GGA-PBEsol gives Ag3CeSb2 (space group #164) a lattice constant a of 4.603 Å, a lattice constant c of 7.223 Å, a density of 8.861 g/cm³ and a mean distance to the nearest neighbour of 2.855 Å.
HSE predicts that CuZnS2O8 (space group C2/m) has a lattice constant a of 7.861 Å, a lattice constant b of 5.243 Å, a lattice constant c of 6.639 Å, a density of 3.900 g/cm³, a mean distance to the nearest neighbour of 1.548 Å and a β of the conventional cell of 92.18 °.
When CO2 (dry ice, cubic, Pa-3) at ambient pressure is measured, a = 5.6 Å (single crystal). When CO2 (solid, Pa-3) at ambient pressure is measured, the density is 1.56 g/cm³ (solid). HSE06+D3 predicts that CO2 (carbon dioxide) (space group #205) (at 1.5 GPa) has a lattice constant a of 5.435 Å, a density of 1.821 g/cm³, a mean distance to the nearest neighbour of 1.162 Å, a shortest distance from C to its first shell of neighbours of 1.162 Å, a longest distance from C to its first shell of neighbours of 1.162 Å and a change in volume of -12.28 %.
HSE gives Li4Ge2S5O (space group Cm) a lattice constant a of 6.424 Å, a lattice constant b of 11.52 Å, a lattice constant c of 6.415 Å, a density of 2.671 g/cm³, a mean distance to the nearest neighbour of 2.148 Å and a β of the conventional cell of 113.8 °.
r²SCAN+D3(BJ) gives Pt4SnS7Se3 (space group #156) (at 6 GPa) a lattice constant a of 3.599 Å, a lattice constant c of 23.89 Å, a density of 8.428 g/cm³, a mean distance to the nearest neighbour of 2.436 Å, a shortest distance from Se to its first shell of neighbours of 2.460 Å and a longest distance from Se to its first shell of neighbours of 2.629 Å.
GGA-PBEsol gives Ag3Co5 (space group #156) (without spin polarization) a lattice constant a of 2.609 Å, a lattice constant c of 17.06 Å, a density of 10.21 g/cm³ and a mean distance to the nearest neighbour of 2.490 Å.
r²SCAN gives GaInCu2Te4 (space group #121) a lattice constant a of 6.142 Å, a lattice constant c of 12.21 Å, a density of 5.926 g/cm³ and a mean distance to the nearest neighbour of 2.618 Å.
Measurements on unstrained Ti2Sr2Sb2OF2 (I4/mmm) find a = 4.109 Å. r²SCAN predicts that Ti2Sr2Sb2OF2 (space group #139) (+2% (001) biaxial strain) has a lattice constant a of 4.188 Å, a lattice constant c of 20.62 Å, a density of 5.220 g/cm³, a mean distance to the nearest neighbour of 2.450 Å, a shortest distance from F to its first shell of neighbours of 2.498 Å and a longest distance from F to its first shell of neighbours of 2.498 Å.